MACE-MPA-0 (machine-learned potential) run on Al2ZrO5 (Cmcm) finished: volume = 11.6 Å³ per atom
GFN1-xTB (tight binding) run on GaAl2PAs2 (P3m1) finished: volume = 22.1 Å³ per atom
LDA run on Mg2Si (Fm-3m) finished: volume = 20.4 Å³ per atom [experimental value: volume = 21.22 Å³/atom (diffraction)]
PET-OMAD-S (machine-learned potential) run on TiVGe2Si2 (F222), -0.8% uniaxial strain along [100] finished: volume = 13.9 Å³ per atom
GGA-PBEsol run on Zr2SrBaO6 (Amm2), +1% (001) biaxial strain finished: volume = 14.6 Å³ per atom
GGA-PBE run on Sc2GaAlO6 (Cm) finished: volume = 11.4 Å³ per atom
Stillinger-Weber (force field) run on ZnCdSeTe (Pmm2) finished: volume = 28.0 Å³ per atom
GGA-PBEsol run on orthorhombic Cu3Ba2YO7, -0.5% (001) biaxial strain finished: volume = 12.9 Å³ per atom [experimental value: unstrained Cu3Ba2YO7 (Pmmm): volume = 13.24 Å³/atom (diffraction)]
PET-OMat-S (machine-learned potential) run on SnGeO4 (Cmmm) finished: volume = 11.2 Å³ per atom
GGA-PBE run on LaLuO3 (P-3m1), at 3 GPa finished: volume = 14.3 Å³ per atom
GFN1-xTB (tight binding) run on AlInGa6N8 (P-42m), +1% (001) biaxial strain finished: volume = 13.4 Å³ per atom
GGA-PBE run on SnGe2SiO8 (Pmmm) finished: volume = 10.1 Å³ per atom
GGA-PBE run on rock-salt TiC (Fm-3m) finished: volume = 10.2 Å³ per atom [experimental value: volume = 10.13 Å³/atom (diffraction)]
r²SCAN+D3(BJ) run on Ga8Se5S3 (P3m1), -0.5% (0001) biaxial strain finished: volume = 23.3 Å³ per atom
PET-OMat-S (machine-learned potential) run on MoWO6 (Pmma), -2% (100) biaxial strain finished: volume = 13.8 Å³ per atom
PET-OMAD-S (machine-learned potential) run on Al2YBSb4 (P3m1) finished: volume = 27.8 Å³ per atom
r²SCAN+D4 run on trigonal Te (P3121) finished: volume = 34.8 Å³ per atom [experimental value: volume = 33.94 Å³/atom (diffraction)]
GGA-PBEsol run on α-Sn (Fd-3m) finished: volume = 35.0 Å³ per atom [experimental value: volume = 34.19 Å³/atom (diffraction)]
GGA-PBE run on Al2Zr4SbP (Pm) finished: volume = 19.9 Å³ per atom
MACE-MPA-0 (machine-learned potential) run on Ge2Sb2Te5 (Cm), -3% biaxial strain in the (001) plane finished: volume = 31.3 Å³ per atom
GGA-PBEsol run on Hg2BaSi2Se7 (Pc) finished: volume = 28.8 Å³ per atom
PBE+D3(BJ) run on Nb3WS8 (Imm2) finished: volume = 18.4 Å³ per atom
GGA-PBE run on α-BiB3O6 (C2), +0.75% (100) biaxial strain finished: volume = 12.5 Å³ per atom [experimental value: unstrained BiB3O6 (C2): volume = 11.13 Å³/atom (diffraction)]
MACE-MPA-0 (machine-learned potential) run on Ni9PtCoMn (P4mm) finished: volume = 11.6 Å³ per atom
rVV10 run on beta-ZnPd (P4/mmm), -0.8% [001] uniaxial strain finished: volume = 14.8 Å³ per atom [experimental value: unstrained ZnPd (P4/mmm): volume = 14.06 Å³/atom (diffraction)]
r²SCAN run on GeSiO4 (C2), +4.5% [001] uniaxial strain finished: volume = 16.4 Å³ per atom
GGA-PBE run on Ag2P (P6/mmm) finished: volume = 17.8 Å³ per atom
SevenNet-0 (machine-learned potential) run on AlB2-type TiB2 (P6/mmm), -1% biaxial strain in the (11-20) plane finished: volume = 8.5 Å³ per atom [experimental value: unstrained TiB2 (P6/mmm): volume = 8.59 Å³/atom (diffraction)]
GGA-PBE run on Al3In2BN6 (P3m1) finished: volume = 11.6 Å³ per atom
GGA-PBE run on BiBaLi (P-62m) finished: volume = 34.4 Å³ per atom
r²SCAN run on HfN (P63/mmc), +0.8% [0001] uniaxial strain finished: volume = 11.6 Å³ per atom [experimental value: unstrained HfN (Fm-3m): volume = 11.53 Å³/atom (diffraction)]
GGA-PBE run on WNbSi4 (C2/m) finished: volume = 14.2 Å³ per atom